DFT results

Formula & Symmetry & Case & Functional & Remark & Result & measured \\
\hline
ordered PtSe$_{0.5}$Te$_{1.5}$ & No. 2 & - & DFT (PBEsol) & doubtful & DOS near E$_{F}$ (about ±0.4 eV) 0.349 states/eV per atom & - \\
Y2TiCoO6 & Fm-3m & - & DFT (PBEsol) & - & heat of formation -2.72 eV per atom & - \\
Ce & No. 63 & - & PET-OMat-S (machine-learned potential) & - & V/N 26.2 Å3/atom & Ce (Fm-3m): volume = 34.37 Å³/atom (diffraction) \\
Lu1 Ni2 Si2 & No. 139 & cell parameters taken from LuPt$_{2}$Si$_{2}$ & SCAN & - & DOS near E$_{F}$ (about ±0.2 eV) 0.605 states/eV per atom & - \\
Al9 Co2 K1 & No. 191 & - & DFT (PBEsol) & - & DOS near E$_{F}$ (about ±0.4 eV) 0.287 states/eV per atom & - \\
sulvanite Cu3VS4 & P-43m & - & DFT (PBEsol) & - & V/N 18.9 Å3/atom & volume = 19.59 Å³/atom (diffraction) \\
As2 Ga2 In1 N1 & No. 156 & - & DFT (PBE) & - & heat of formation 0.06 eV per atom & - \\
cubic Rb$_{2}$SnBr$_{6}$ & - & - & PW91 & - & calculated bandgap energy 1.18 eV & - \\
tetragonal SrTiO$_{3}$ & - & +2% axial strain in the [001] direction & DFT (PBEsol) & - & frequency of the lowest Γ-point optical mode (negative values denote imaginary frequencies) -178.8 cm⁻¹ & - \\
Sc2 Se2 Te1 & - & free-standing 2D crystal & revPBE & - & calculated lowest direct bandgap 1.397 eV & - \\
Li6MnCl8 & Fm-3m & - & DFT (PBE) & - & V/N 18.5 Å3/atom & - \\
face-centered cubic Al & - & P = 8 GPa & DFT (PBEsol) & - & cell parameter a 3.907 Å; ρ 3.006 g/cm3; average distance from each atom to its closest neighbor 2.762 Å; shortest center-to-vertex distance in the Al coordination polyhedron 2.762 Å; longest Al–X distance (X = first-shell neighbor) 2.762 Å; ΔV/V$_{0}$ -7.743 % & Al (Fm-3m) at ambient pressure: a = 4.05 Å (298 K, 99.996% purity); Al (cubic, Fm-3m) at ambient pressure: density = 2.7 g/cm³ (293 K) \\
tetragonal perovskite RbTaO$_{3}$ & No. 99 & - & MACE-MPA-0 (machine-learned potential) & - & V/N 13.8 Å3/atom & RbTaO3 (C2/m): volume = 16.53 Å³/atom (diffraction) \\
Co3SiO5 & Pmn21 & - & PBE+U & - & V/N 11.0 Å3/atom & - \\
ordered Ta$_{0.5}$Nb$_{0.5}$Co$_{2}$ & No. 164 & +2% isotropic strain within the (0001) plane & MACE-MPA-0 (machine-learned potential) & - & strain energy 9.698 meV/atom; direction-averaged in-plane stress σ$_{ip}$ (positive for tension) 5.977 GPa & - \\
Br1 Na1 & No. 216 & - & DFT (PBEsol) & - & V/N 34.7 Å3/atom & Br1 Na1 (Fm-3m): volume = 26.65 Å³/atom (305 K, diffraction) \\
ordered Ta$_{0.25}$Nb$_{0.75}$N & No. 187 & +1.5% axial strain in the [0001] direction & PET-OMAD-S (machine-learned potential) & - & V/N 10.8 Å3/atom & - \\
I6 Pb2 Sn1 & No. 164 & -1.5% isotropic strain within the (0001) plane & rVV10 & without LO-TO splitting & highest phonon wavenumber at q = 0 (without LO–TO splitting) 142 cm⁻¹ & - \\
β-MnAu & - & +3% isotropic strain within the (111) plane & WC & - & DOS near E$_{F}$ (about ±0.4 eV) 0.592 states/eV per atom; largest on-site spin moment 3.997 μ_B & unstrained MnAu (phase not stated): ordered moment = 4.6 μB (for Mn, neutron diffraction) \\
BaTi2HfO6 & R32 & at 3 GPa & DFT (PBEsol) & - & V/N 11.7 Å3/atom & - \\
Au1 Cu1 Ga2 Se4 & No. 82 & cell parameters taken from CuAgGa$_{2}$Se$_{4}$ & r2SCAN meta-GGA & - & average distance from each atom to its closest neighbor 2.454 Å; mean distance d$_{avg}$ of the 4 nearest atoms from the Au site 2.595 Å & - \\
SnSiO4 & P21/c & -1.2% biaxial strain in the (001) plane & rigid-ion Morse (force field) & - & strain energy 4.444 meV/atom; direction-averaged in-plane stress σ$_{ip}$ (positive for tension) -6.037 GPa & - \\
Ca1 I6 Pb2 & No. 156 & -0.75% isotropic strain within the (0001) plane & PBE+D3(BJ) & - & relative change in the (0001) interplanar spacing 0.663 % & - \\
N3 Sc2 Y1 & No. 164 & - & DFT-LDA & doubtful: it includes the strain energy of another functional's geometry & heat of formation -2.26 eV per atom & - \\